Simulation summary

- Y4N3 (space group R-3m, rhombohedral), (11-20)-oriented surface, d_slab = 5.2 Å: HSE06 WF 2.7 eV
- Rb3CrH6 (space group Fm-3m), (110) surface, 12.3 Å film: r²SCAN+rVV10 highest spin moment of any atom 2.359 μ_B
- Hf4C2SbAs (space group P-6m2, hexagonal), substitutional zirconium on the hafnium site (site 1 of 2), site fraction 1/16: WC density of states N(E) averaged over approximately E_F ± 0.4 eV 0.434 states/eV per atom
- Au2CuSn3 (space group C2/m, monoclinic): PET-OMAD-S (machine-learned potential) Hill-averaged shear modulus G_H 26.33 GPa, aggregate Young's modulus Y (VRH) 71.65 GPa, Poisson's ratio (Voigt–Reuss–Hill average) 0.360, isotropic aggregate V_P 3.360 km s⁻¹, polycrystalline shear wave velocity 1.569 km s⁻¹, elastic Debye temperature θ_D 190.5 K
- BaNiSb (space group P213), (110) surface, 9.7 Å film: PBEsol WF 2.5 eV
- Ti4NbC4 (space group I4/m, tetragonal), substitutional nitrogen on the carbon site, site fraction 1/16: r²SCAN+D3(BJ) (remark: doubtful: it includes the strain energy of another functional's geometry) substitutional energy -2.1 eV
- Ta2Zn3Al3 (space group Pmmm, orthorhombic): TM density of states N(E) averaged over approximately E_F ± 0.4 eV 0.329 states/eV per atom
- Ru4Al3B2 (space group P4/mmm), Ge substituting for Al (next to 2 Al, 4 B and 8 Ru), 1 in 12: WC density of states N(E) averaged over approximately E_F ± 0.4 eV 0.273 states/eV per atom
- ZrNiGe (space group P63mc), (10-10) surface, 14.1 Å film: r²SCAN surface energy σ 2.4 J m⁻²
- purple gold (AuAl2), substitutional germanium on the aluminum site, site fraction 1/16: r²SCAN density of states N(E) averaged over approximately E_F ± 0.4 eV 0.267 states/eV per atom
- BaAg2InSe4 (space group I-42m, tetragonal), (100)-oriented surface, d_slab = 7.2 Å: PBEsol WF 5.7 eV
- ZrPd2In (space group P4/mmm, tetragonal), (110)-oriented surface, d_slab = 9.6 Å: r²SCAN WF 4.1 eV
- B2NP (space group Pmc21), Te substituting for P, 1 in 16: r²SCAN a-axis length 2.919 Å, b lattice parameter 5.049 Å, unit-cell edge length c 4.803 Å, average bond length at the dopant site (4 nearest neighbors) 2.134 Å, relative change in volume per atom 1.924 %
- Mg2Cd3S4Te (space group R3m): PET-OMat-S (machine-learned potential) average volume per atom 27 A^3/atom
- Fe3PtNi8 (space group P2/m): PBEsol density of states N(E) averaged over approximately E_F ± 0.4 eV 0.891 states/eV per atom, spin polarisation in the vicinity of the Fermi level -57.82 %, highest spin moment of any atom 2.921 μ_B
- ordered Sn0.5Ge0.25Si0.25 (space group P6_3mc, hexagonal), neutral germanium-site vacancy, supercell of 32 atoms: LDA density of states N(E) averaged over approximately E_F ± 0.4 eV 0.280 states/eV per atom
- A15 Ti3Au, substitutional lead on the gold site, site fraction 1/8: OFR2 (remark: doubtful: it includes the strain energy of another functional's geometry) substitutional energy 1.0 eV
- ordered KI0.25Cl0.75 (space group Pm-3m, cubic): LDA ε_s 6
- MoRh2Zn (space group P4/mmm, tetragonal), (110)-oriented surface, d_slab = 5.9 Å: r²SCAN surface energy σ 2.5 J m⁻²
- ZnInNO (space group Pmc2_1, orthorhombic), (010)-oriented surface, d_slab = 17.4 Å: r²SCAN surface energy σ 1.7 J m⁻²
- WMoSeTe3, sheet: PBEsol (remark: doubtful) EA 3.9 eV
- PdAuSn6Sb2 (space group C2, monoclinic): PBEsol Hill-averaged shear modulus G_H 20.91 GPa, aggregate Young's modulus Y (VRH) 56.78 GPa, Poisson's ratio (Voigt–Reuss–Hill average) 0.358, isotropic aggregate V_P 3.312 km s⁻¹, polycrystalline shear wave velocity 1.558 km s⁻¹, elastic Debye temperature θ_D 180.3 K
- GeSi2 (space group Pmna, orthorhombic), (001)-oriented surface, H-capped slab of thickness 11.0 Å: LDA calculated energy band gap 0.8 eV
- rocksalt GaTe, substitutional bismuth on the gallium site, site fraction 1/27: optB88-vdW (remark: doubtful: it includes the strain energy of another functional's geometry) substitutional energy 0.6 eV
- ZrNbMn2 (space group P4/mmm): MACE-MPA-0 (machine-learned potential) elastic constant C44 48.31 GPa, Poisson's ratio (Voigt–Reuss–Hill average) 0.327, isotropic aggregate V_P 5.675 km s⁻¹, polycrystalline shear wave velocity 2.879 km s⁻¹, elastic Debye temperature θ_D 386.5 K
- PdAl, (110) film, about 10 Å thick, with Ga for the outermost Al: r²SCAN WF 4.7 eV
- ZnGa6SnN8 (space group Pm), neutral Zn-on-Ga antisite (site 5 of 6), 32-atom cell, from the pure elements: LDA (remark: doubtful: it includes the strain energy of another functional's geometry) formation energy 2.0 eV
- KCuTe (space group P-6m2): PBEsol bulk elastic modulus 33 GPa
- AgNi5Te8 (space group I-4m2), neutral Ag-on-Ni antisite (4-fold site), 28-atom cell: r²SCAN density of states N(E) averaged over approximately E_F ± 0.4 eV 0.599 states/eV per atom
- Zr3Pt5 (space group P4/mmm, tetragonal), substitutional hafnium on the zirconium site (14-fold site), site fraction 1/12: SOGGA (remark: doubtful: it includes the strain energy of another functional's geometry) substitutional energy -0.2 eV
- rocksalt ScSe: r²SCAN average volume per atom 20 A^3/atom [measured: volume 20.09 Å³/atom (diffraction)]
- Cs3MnH5 (space group I4/mcm, tetragonal), neutral lithium in an interstitial position, supercell size: 36 atoms, reference: pure elements: mBEEF (remark: doubtful: it includes the strain energy of another functional's geometry) formation energy 1.0 eV